First-principles data

Within PBE, SnGeSi2O8 in P1 (+1.6% uniaxial strain along [001]) is found to have a lattice parameter along the a axis of 5.343 Å, a b-axis length of 5.552 Å, a length of lattice vector c of 7.444 Å, a crystallographic density D<sub>x</sub> of 2.918 g/cm^3, an average distance from each atom to its closest neighbor of 1.682 Å and a minimum distance from Sn to its nearest neighbors of 1.939 Å.
Measurements on SnO (P4/nmm) find a formation enthalpy of -68.4 kcal/mol (single crystal, 298 K). tin(II) oxide in #31 was studied in LDA (remark: doubtful: it includes the strain energy of another functional's geometry), where its formation energy from the elements equals -1.5 eV/atom.
ordered CdSe<sub>0.5</sub>Te<sub>0.5</sub> in #160 (+3% biaxial strain parallel to (0001), zero out-of-plane strain) was studied in PBE, where its theoretical minimum vertical band gap equals 0.255 eV.
Within LAK, Mg3CdZn2O6 in Cm (-2% biaxial strain in the (001) plane) is found to have a conduction-band effective mass of 0.30 mₑ.
LiMg<sub>6</sub>FeO<sub>8</sub> in #123 was studied in PBE+U, where its magnetic moment equals 0.3 μB/atom.
La<sub>2</sub>NiVO<sub>6</sub> in #14 was studied in r²SCAN, where its largest single-site spin moment (m<sub>max</sub>) equals 1.650 μ_B.
In the lab, PbZrS3 (Pnma) shows a volume of 23.63 Å³/atom (diffraction). PbZrS<sub>3</sub> in #62 was studied in PBE, where its mean atomic volume equals 25 A^3/atom.
Within PET-OMat-S (machine-learned potential), Sn<sub>3</sub>As<sub>4</sub> in #215 is found to have a modulus of rigidity (Hill average) of 20.34 GPa, a Hill Young's modulus E<sub>H</sub> of 50.13 GPa, an elastic stiffness coefficient c<sub>11</sub> of 60.17 GPa, an elastic stiffness coefficient c<sub>12</sub> of 16.77 GPa, an elastic stiffness coefficient c<sub>44</sub> of 19.48 GPa and a VRH Poisson's ratio of 0.233.
Experiment gives NaBr (Fm-3m) a volume of 26.65 Å³/atom (305 K, diffraction). Within PBEsol, rocksalt sodium bromide in #225 is found to have a mean atomic volume of 26 A^3/atom.
Within PBE+D4, a sheet of Sb2S3 (+0.8% uniaxial strain along a shortest lattice vector) is found to have an ionization energy of 5.8 eV.
ordered PbSnSe<sub>1.5</sub>S<sub>0.5</sub> in #139 was studied in PBE, where its theoretical band gap equals 0.0 eV.
Within MACE-MPA-0 (machine-learned potential), Ba<sub>2</sub>CdO<sub>3</sub> in #15 (remark: without LO-TO splitting) is found to have a top zone-centre optical mode of 488 cm^-1.
Within r²SCAN, Sr<sub>2</sub>ZrRuO<sub>6</sub> in #87 (under biaxial strain of -4.5% in the (001) plane) is found to have a magnetic moment of 0.2 μB/atom.
Experimentally, Ti (P63/mmc) has a volume of 17.66 Å³/atom (diffraction). fcc titanium was studied in PET-OMat-S (machine-learned potential), where its mean atomic volume equals 17 A^3/atom.
C14 TiMn<sub>2</sub> (uniaxial strain ∥ [1-100]: +3%) was studied in PET-OMAD-S (machine-learned potential), where its E<sub>strain</sub> equals 4.778 meV/atom and its uniaxial tensile stress (negative in compression) equals 4.226 GPa.
PtCuAl2 in P2/m (+3% biaxial strain in the (001) plane, other dimensions held) was studied in LDA, where its DOS near E<sub>F</sub> (about ±0.2 eV) equals 0.347 states/eV per atom, its Fermi-surface average of v<sub>F</sub> equals 7.127 10⁵ m/s, its E<sub>strain</sub> equals 28.10 meV/atom and its avg. in-plane stress (+ = tension) equals 10.12 GPa.
Ga<sub>5</sub>AlN<sub>6</sub> in #8 was studied in HSE06, where its theoretical minimum vertical band gap equals 3.596 eV.
PbSiC<sub>2</sub> in #156 (under biaxial strain of -1.5% in the (10-10) plane) was studied in HSE06@PBE, where its theoretical band gap equals 1.5 eV.
Within PBEsol, Ti<sub>3</sub>Ta<sub>3</sub>Al<sub>2</sub>C<sub>4</sub> in #156 is found to have a DOS near E<sub>F</sub> (about ±0.4 eV) of 0.316 states/eV per atom.
Within MACE-MPA-0 (machine-learned potential), Ba<sub>2</sub>ZrTaO<sub>6</sub> in #123 is found to have a formation energy from the elements of -3.2 eV/atom.
Within PBE+U, Eu<sub>13</sub>Mn<sub>4</sub>Hg<sub>7</sub> in #160 is found to have a magnetic moment of 3.4 μB/atom.
WReTe<sub>4</sub> in #11 (at 6 GPa) was studied in r2SCAN+rVV10, where its DOS near E<sub>F</sub> (about ±0.4 eV) equals 0.374 states/eV per atom.
Within PBE, K<sub>8</sub>LiAlP<sub>4</sub> in #12 (+1.5% biaxial strain parallel to (010), zero out-of-plane strain) is found to have an E<sub>strain</sub> of 1.469 meV/atom and an avg. in-plane stress (+ = tension) of 0.463 GPa.
Within PBE, ordered NiSe<sub>0.5</sub>S<sub>0.5</sub> in #187 (uniaxial strain ∥ [1-100]: +1%) is found to have a DOS near E<sub>F</sub> (about ±0.2 eV) of 0.666 states/eV per atom, a Fermi-surface average of v<sub>F</sub> of 3.572 10⁵ m/s, an E<sub>strain</sub> of 0.301 meV/atom and a uniaxial tensile stress (negative in compression) of 0.646 GPa.